Calculated properties

We ran MS-PBEl on InNbO4 (C2/m) (on the lattice of GaNbO4) and found that its calculated band gap is 3.94 eV.
We ran PBEsol+DMFT on V<sub>2</sub>AlC MAX phase (P6<sub>3</sub>/mmc, #194) and found that its largest lasting moment of a d shell in the paramagnet is 0.154 μB, its largest instantaneous moment of a d shell is 1.791 μB and its mass enhancement of the quasiparticles is 1.215.
When Mg<sub>3</sub>Pb<sub>4</sub>S<sub>7</sub> (magnesium lead sulfide) (R-3m, #166) is calculated with r2SCAN, the lattice constant a is 3.961 Å, the lattice constant c is 70.07 Å, the density is 5.892 g/cm³, the mean distance to the nearest neighbour is 2.809 Å, the shortest distance from Mg to its first shell of neighbours is 2.673 Å and the longest distance from Mg to its first shell of neighbours is 2.709 Å.
We ran PBEsol+SOC on InFeF<sub>6</sub> (indium iron fluoride) (P-1, #2) and found that its net moment is 0.00 μB per atom.
We ran r2SCAN on FrAgHgS<sub>2</sub> (francium silver mercury sulfide) (I-4m2, #119) and found that its lowest optical phonon at the zone centre (negative if imaginary) is 14.11 cm⁻¹.
We ran MACE-MPA-0 (machine-learned potential) on Pb<sub>2</sub>Sn<sub>2</sub>HgS<sub>5</sub> (lead tin mercury sulfide) (Cm, #8) (remark: without LO-TO splitting) and found that its top optical phonon is 340 cm⁻¹.
When NaAlS2 (I-4m2) is calculated with LDA (remark: doubtful: it includes the strain energy of another functional's geometry), the energy of formation is -1.24 eV per atom.
When SiC (P-6m2, #187) (4 GPa) is calculated with LDA, the volume is 12.0 Å³ per atom. When SiC (R3m) at ambient pressure is measured, the volume is 10.33 Å³/atom (diffraction).
We ran SevenNet-0 (machine-learned potential) on the Zr-V-W compound Zr<sub>2</sub>V<sub>2</sub>W<sub>3</sub> (R-3m, #166) and found that its volume is 16.9 Å³ per atom.
We ran MACE-MPA-0 (machine-learned potential) on YSc<sub>5</sub>AlN<sub>7</sub> (yttrium scandium aluminum nitride) (R3m, #160) (remark: without LO-TO splitting) and found that its top optical phonon is 651 cm⁻¹.
We ran r2SCAN+rVV10 on BaZnO2 (P3121) (-3% uniaxial strain along [1-100], other dimensions held) and found that its energy relative to the unstrained cell is 6.912 meV/atom and its uniaxial stress, positive in tension is -4.545 GPa.
When InGa<sub>3</sub>P<sub>2</sub>As<sub>2</sub> (R3m, #160) ([0001], [1-100] shear strain component = +1.12%) is calculated with MACE-MPA-0 (machine-learned potential) (remark: without LO-TO splitting), the top optical phonon is 343 cm⁻¹.
We ran SevenNet-l3i5 (machine-learned potential) on tetragonal BaNi2As2 (I4/mmm) and found that its volume is 20.3 Å³ per atom.
We ran MACE-MPA-0 (machine-learned potential) on CaP2 (P21/m) and found that its lowest optical phonon at the zone centre (negative if imaginary) is 103.0 cm⁻¹.
When CaZnBiH (P3m1) is calculated with r2SCAN, the highest zone-centre vibration of the computed cell is 1387 cm⁻¹.
When Ti<sub>2</sub>CdCl<sub>4</sub> (titanium cadmium chloride) (C2/m, #12) (2 GPa) is calculated with SCAN+rVV10, the calculated band gap is 0.00 eV.
We ran r2SCAN on Zn<sub>3</sub>S<sub>2</sub>Te (P3m1, #156) (-1% equibiaxial strain in (0001)) and found that its volume is 22.1 Å³ per atom.
When the Mg-La-Ag-Au compound Mg<sub>6</sub>La<sub>4</sub>AgAu (Fmm2, #42) is calculated with SevenNet-l3i5 (machine-learned potential) (remark: doubtful: it relaxed to a cell whose proportions differ from the given one's by over 8%), the energy of formation is -0.25 eV per atom.
We ran B3LYP on Au<sub>2</sub>ZnSiSe<sub>2</sub>Te<sub>2</sub> (C2, #5) and found that its calculated band gap is 2.39 eV.
When Pb<sub>4</sub>HgSe<sub>2</sub>Te<sub>3</sub> (R3m, #160) is calculated with rev-vdW-DF2, the mean electron mass is 0.17 electron masses.
We ran PBEsol on Ba2SrCdS4 (P2/m) (remark: without LO-TO splitting) and found that its top optical phonon is 257 cm⁻¹.
When the Ti-Mn-Fe compound Ti<sub>3</sub>MnFe<sub>2</sub> (P4/mmm, #123) is calculated with PBEsol, the calculated band gap is 0.00 eV.
When KCuO (potassium copper oxide) (Cmcm, #63) is calculated with r2SCAN (remark: doubtful), the hole mass (harmonic mean over directions) is 0.752 m_e.
We ran r2SCAN+rVV10 on the Ta-Nb-Ru-Pt compound TaNbRu<sub>4</sub>Pt<sub>2</sub> (I4/mmm, #139) and found that its density of states within about 0.2 eV of the Fermi level is 0.722 states/eV per atom.